Computed values

DFT-PBE gives Ga7As3PSb3 (space group P1) a ΔH$_f$ of -0.3 eV per atom.

PW91 gives fluorite-type CoSi2 (space group Fm-3m) a volume per atom of 13 Å³/atom. As measured, it has a volume of 12.87 Å³/atom (diffraction).

SevenNet-l3i5 (machine-learned potential) predicts that Fe$_3$SSe$_2$ (space group P$\bar{6}$m2, no. 187) has a volume per atom of 14 Å³/atom.

DFT-PBE predicts that Cs2Sn2Br3I3 (space group Pmmm) has a ΔH$_f$ of -1.2 eV per atom.

DFT-PBEsol predicts that a sheet of MnNiCl4 (on the lattice of CdNiCl4) has a mean nearest-neighbour distance of 2.420 angstrom, a vertical height h between the lowest and highest atoms of 2.621 angstrom and a mean Mn-site bond distance (CN = 6) of 2.525 angstrom.

DFT-PBEsol predicts that Zn$_3$Cd$_3$STe$_5$ (space group Cm, no. 8) (-1.5% biaxial strain in the (001) plane) has a hole effective mass (harmonic mean over directions) of 0.183 m_e, an energy relative to the unstrained structure of 4.072 meV atom⁻¹ and an average in-plane stress (tensile positive) of -1.391 GPa.

DFT-PBEsol predicts that Co$_3$Ge$_2$ (space group P$\bar{6}$m2, no. 187) (+1.5% uniaxial strain along [0001], other dimensions held) has a calculated energy band gap of 0.0 eV.

PET-MAD-S 1.6 (machine-learned potential) predicts that orthorhombic Ni$_4$B$_3$ (-1% biaxial strain in the (001) plane) has a volume per atom of 8 Å³/atom. In experiments on unstrained Ni4B3 (Pnma), the volume is 8.36 Å³/atom (diffraction).

DFT-PBE predicts that Hf$_5$CN$_4$ (space group R$\bar{3}$m, no. 166) (-1.6% biaxial strain in the (0001) plane) has a lattice parameter along the a axis of 3.173 angstrom, a cell length c of 39.97 angstrom, a theoretical density of 13.73 g cm⁻³, a mean nearest-neighbour distance of 2.254 angstrom, a minimum first-shell distance around Hf of 2.249 angstrom and a longest Hf bond length in the first coordination shell of 2.303 angstrom.

PET-OMat-S (machine-learned potential) gives Al$_2$Mn$_3$Nb$_3$ (space group R3m, no. 160) a wavenumber of the lowest-lying optical phonon at the Brillouin zone centre (negative if imaginary) of 116.9 cm-1.

DFT-HSE06 predicts that In$_2$GaLaO$_6$ (space group R3, no. 146) has a calculated direct band gap of 3.511 eV.

MACE-MPA-0 (machine-learned potential) predicts that NbTiSr$_2$O$_6$ (space group P4/mmm, no. 123) (-2% biaxial strain in the (001) plane) has an energy relative to the unstrained structure of 12.62 meV atom⁻¹ and an average in-plane stress (tensile positive) of -8.176 GPa.

DFT-PBE gives rock-salt SrS (at 4.5 GPa) a hole effective mass (harmonic mean over directions) of 0.518 m_e.

GLLB-SC predicts that Ga2AlAs3 (space group Imm2) (-0.8% uniaxial strain along [010]) has an electron effective mass of 0.07 m_e.

DFT-PBEsol predicts that PdAu (space group R-3m) has a volume per atom of 16 Å³/atom.

DFT-PBE gives NbZr$_3$C$_4$ (space group R$\bar{3}$m, no. 166) a volume per atom of 13 Å³/atom.

PBE+U predicts that Co2MnNi3O8 (space group R-3m) has a volume per atom of 10 Å³/atom.

DFT-PBE gives AgLi$_2$P (space group Cmcm, no. 63) a ΔH$_f$ of -0.5 eV per atom.

DFT-PBEsol gives Rh$_3$Mo$_2$ (space group P$\bar{3}$m1, no. 164) (at 5 GPa) a DOS near E$_F$ (about ±0.2 eV) of 1.285 states/eV per atom.

rev-vdW-DF2 predicts that SnPbO2 (space group Cmc21) (+3% biaxial strain in the (001) plane) has a lattice parameter along the a axis of 4.938 angstrom, a cell parameter along the b axis of 5.295 angstrom, a cell length c of 11.53 angstrom, a theoretical density of 7.883 g cm⁻³, a mean nearest-neighbour distance of 2.165 angstrom and a minimum first-shell distance around Pb of 2.291 angstrom.

DFT-PBEsol gives SnSi3Ge4 (space group P-43m) a ΔH$_f$ of 0.1 eV per atom.

DFT-PBE gives WS$_3$ (space group Imma, no. 74) a calculated energy band gap of 0.0 eV.

DFT (LDA) predicts that AlPt$_2$O$_4$ (space group Fd$\bar{3}$m, no. 227) (remark: doubtful) has a DOS near E$_F$ (about ±0.4 eV) of 0.986 states/eV per atom.

PBE+U predicts that FeCrCaO$_4$ (space group Pmmn, no. 59) has a net magnetic moment μ of 0.0 μB/atom.

DFT-r2SCAN predicts that Cs3TaO8 (space group I-42m) (+3% biaxial strain in the (110) plane) has an electron effective mass of 1.13 m_e.

DFT-PBEsol gives Au$_2$Ti (space group I4/mmm, no. 139) (+0.8% biaxial strain in the (001) plane) a wavenumber of the lowest-lying optical phonon at the Brillouin zone centre (negative if imaginary) of 117.1 cm-1.

PET-MAD-S 1.6 (machine-learned potential) predicts that MoWN$_2$ (space group Pmc2$_1$, no. 26) (-2.4% biaxial strain in the (010) plane) has an energy relative to the unstrained structure of 20.49 meV atom⁻¹ and an average in-plane stress (tensile positive) of -14.06 GPa.

DFT-PBEsol gives AgYSTe (space group R3m) a volume per atom of 24 Å³/atom.

DFT-PBEsol gives BiNi$_2$SrP (space group I4mm, no. 107) a ΔH$_f$ of -0.6 eV per atom.

rigid-ion Morse (force field) predicts that Ba2TiSnO6 (space group P4mm) (+2% biaxial strain in the (001) plane) (remark: doubtful) has an energy relative to the unstrained structure of 8.204 meV atom⁻¹ and an average in-plane stress (tensile positive) of 4.736 GPa.

DFT-PBEsol predicts that TiAl3-type Ga$_3$Ta (at 3 GPa) has a DOS near E$_F$ (about ±0.2 eV) of 0.193 states/eV per atom.

PBE0@PBE predicts that ZrSi$_2$O$_6$ (space group C222, no. 21) has a calculated energy band gap of 7.5 eV.